First-principles data

compound & space group & method & estimated Ce³⁺ 5d→4f emission energy [eV] \\
\hline
Cs$_2$KLaH$_6$ & #225 & an estimate of Ce³⁺'s light (r2SCAN+U ΔSCF and a learned potential's force constants, scaled to measurement) & 1.96 \\
Ba$_2$Ca$_3$Si$_2$N$_6$ & #2 & an estimate of Ce³⁺'s light (r2SCAN+U ΔSCF and a learned potential's force constants, scaled to measurement) & 1.34 \\
Sr$_2$CaAl$_2$N$_4$ & #15 & an estimate of Ce³⁺'s light (PBEsol ΔSCF and a learned potential's force constants, scaled to measurement) & 1.68 \\
Ca$_2$YB$_2$N$_4$Cl & #164 & an estimate of Ce³⁺'s light (PBEsol ΔSCF and a learned potential's force constants, scaled to measurement) & 2.46 \\
BaMgSiO4 & P63 & an estimate of Ce³⁺'s light (r2SCAN+U ΔSCF and a learned potential's force constants, scaled to measurement) & 3.60 \\
LiBaGaN$_2$ & #14 & an estimate of Ce³⁺'s light (r2SCAN+U ΔSCF and a learned potential's force constants, scaled to measurement) & 1.65 \\
CaYAlO4 & I4mm & an estimate of Ce³⁺'s light (r2SCAN+U ΔSCF and a learned potential's force constants, scaled to measurement) & 2.76 \\
BaMg$_2$GaAlN$_4$ & #10 & an estimate of Ce³⁺'s light (PBEsol ΔSCF and a learned potential's force constants, scaled to measurement) & 2.32 \\
Cs$_3$Y$_2$I$_9$ & #15 & an estimate of Ce³⁺'s light (PBEsol ΔSCF and a learned potential's force constants, scaled to measurement) & 2.87 \\
δ-Y$_2$Si$_2$O$_7$ & #62 & an estimate of Ce³⁺'s light (r2SCAN+U ΔSCF and a learned potential's force constants, scaled to measurement) & 3.43 \\
Lu$_2$SCl$_4$ & #52 & an estimate of Ce³⁺'s light (PBEsol ΔSCF and a learned potential's force constants, scaled to measurement) & 3.11 \\
SrCaSiO$_4$ & #14 & an estimate of Ce³⁺'s light (PBEsol ΔSCF and a learned potential's force constants, scaled to measurement) & 3.52 \\
CaMgW2O8 & P21/c & an estimate of Ce³⁺'s light (r2SCAN+U ΔSCF and a learned potential's force constants, scaled to measurement) & 3.12 \\
BaSrLaAlS$_5$ & #46 & an estimate of Ce³⁺'s light (PBEsol ΔSCF and a learned potential's force constants, scaled to measurement) & 2.60 \\
BaMg2Ga2N4 & P4/m & an estimate of Ce³⁺'s light (r2SCAN+U ΔSCF and a learned potential's force constants, scaled to measurement) & 2.16 \\
Ba$_3$Sc$_2$O$_5$Cl$_2$ & #139 & an estimate of Ce³⁺'s light (r2SCAN+U ΔSCF and a learned potential's force constants, scaled to measurement) & 2.75 \\